Calculated properties

HSE06+D3(BJ) run on triclinic C5H4N2O3S2 [P-1, triclinic], at 0.5 GPa finished: computed band gap = 3.05 eV
HSE run on orthorhombic AlMnSb2O8 [Cmmm, orthorhombic], on the lattice of CrMnSb2O8 finished: computed band gap = 2.04 eV
HSE run on A15 V3Ge, +5.4% shear strain between [110] and [001] finished: computed band gap = 0.00 eV; vs experimental value: unstrained V3Ge (Pm-3n): band gap = 0 eV (a metal, no gap)
M05 run on trigonal PbB2O3F2 [P31m, trigonal] finished: computed band gap = 7.78 eV
HSE run on hexagonal Y3PdNiCuSi3 [P-6, hexagonal], +2.4% biaxial strain in the (0001) plane, other dimensions held finished: computed band gap = 0.00 eV
WC run on trigonal Co2AlSi2 [P-3m1, trigonal] finished: computed band gap = 0.00 eV
HSE06+D3 run on triclinic Sn6H16O4P2 [P-1, triclinic], -0.75% biaxial strain in the (100) plane finished: computed band gap = 3.69 eV
HSE06+D3(BJ) run on trigonal TaMo2S2Se4 [P3m1, trigonal] finished: computed band gap = 0.00 eV
DFT-LDA run on monoclinic Pb3SnSe4 [C2/m, monoclinic] finished: computed band gap = 0.00 eV
HSE run on monoclinic Nb3W6Mo2 [C2/m, monoclinic] finished: computed band gap = 0.00 eV
vdW-DF2 run on tetragonal BaPtCdGa2 [I-4m2, tetragonal], on the lattice of BaPtZnGa2 finished: computed band gap = 0.00 eV
DD-PBE0 run on orthorhombic Ag2SbOF5 [Imm2, orthorhombic] finished: computed band gap = 5.42 eV